At the vdW-DF level, cubic Ge5Sb3 (Pm-3m, no. 221) (remark: doubtful: the cell and its end members may not have kept one structure) shows a ΔH_mix from the R-3m end members Sb and Ge of 35.38 meV per atom.

According to PBEsol, Nb2Ti3Mn (R-3m) has a DOS near E_F (about ±0.2 eV) of 0.840 states/eV per atom, a Hill shear modulus of 61.83 GPa, a VRH Young's modulus of 164.5 GPa, an elastic stiffness coefficient c11 of 243.0 GPa, an elastic stiffness coefficient c12 of 87.26 GPa and an elastic stiffness coefficient c13 of 136.6 GPa.

At the r²SCAN level, orthorhombic O2Sr (Immm, no. 71) (+1% uniaxial deformation along [100]) shows a V/N of 15 Å^3/atom. Measurements on unstrained O2Sr (I4/mmm) find a volume of 13.76 Å³/atom (diffraction).

According to HSE06, tetragonal AuCu2Mg (I4/mmm, no. 139) has a lowest ω_opt(Γ) (< 0 if imaginary) of 121.5 cm-1.